First-principles data

Crystal	Symmetry	System	Functional	Result	measured
LuFe4B	P6/mmm, #191	P dopant on a B site, 1 in 6	GGA-PBEsol	a-axis length 4.919 Å; lattice parameter c 6.995 Å; mean dopant-site bond length (CN = 6) 2.178 Å; lattice volume change on a per-atom basis 1.393 %	-
MgLa3In12	P4/mmm, #123	-	r²SCAN	a-axis length 4.766 Å; lattice parameter c 18.57 Å	-
Ti3Sn	Pm-3m, #221	Zn dopant on a Sn site, 12.5% Zn	r²SCAN	a-axis length 4.135 Å; mean dopant-site bond length (CN = 12) 2.873 Å; lattice volume change on a per-atom basis -1.381 %	-
Zr2TiSiO8	Cmm2, #35	Nb dopant on a Zr site (site 1 of 2), 1 in 8	HSE	a-axis length 6.472 Å; b 6.549 Å; lattice parameter c 6.074 Å; mean dopant-site bond length (CN = 6) 1.999 Å; lattice volume change on a per-atom basis -0.574 %	-
LaAgO	P4/nmm, #129	Mn dopant on an Ag site, 1 in 8	r²SCAN	a-axis length 4.038 Å; lattice parameter c 7.909 Å; mean dopant-site bond length (CN = 5) 2.956 Å; lattice volume change on a per-atom basis 0.536 %	-
Zn2As2O7	P-1	-	r²SCAN	a-axis length 4.833 Å; b 5.491 Å; lattice parameter c 10.62 Å; density ρ 4.934 g/cm³; nearest-neighbor distance averaged over all atoms 1.743 Å; average bond length from Zn to its 5 closest atoms 2.071 Å	-
L12 PtCu3	-	Li dopant on a Pt site, 1 in 8	r²SCAN	a-axis length 3.675 Å; mean dopant-site bond length (CN = 12) 2.576 Å; lattice volume change on a per-atom basis -0.698 %	-
BaCa2MgSe4	Cmcm	I substituting for Se (next to 2 Mg), 6.25% I	r²SCAN	a-axis length 4.299 Å; b 14.52 Å; lattice parameter c 14.72 Å; mean dopant-site bond length (CN = 2) 2.825 Å; lattice volume change on a per-atom basis 1.618 %	-
La3BiSe2	P-3m1, #164	S dopant on a Se site, 1 in 8	r²SCAN	a-axis length 4.452 Å; lattice parameter c 10.80 Å; mean dopant-site bond length (CN = 6) 2.993 Å; lattice volume change on a per-atom basis -0.817 %	-
Mo2RhAl	P4/mmm, #123	-	r²SCAN	a-axis length 2.751 Å; lattice parameter c 7.808 Å; density ρ 9.045 g/cm³; nearest-neighbor distance averaged over all atoms 2.744 Å; average bond length from Al to its 12 closest atoms 2.763 Å	-
Ag2In2SiSe6	Cc	-	r²SCAN	a-axis length 12.81 Å; b 7.534 Å; lattice parameter c 12.75 Å	a = 12.668, b = 7.457, c = 12.613 Å (on the paper's own axes)
CdSiP2	I-42d	Fe substituting for Cd, 1 in 10	HSE	a-axis length 5.671 Å; lattice parameter c 10.47 Å; mean dopant-site bond length (CN = 4) 2.441 Å; lattice volume change on a per-atom basis -0.937 %	-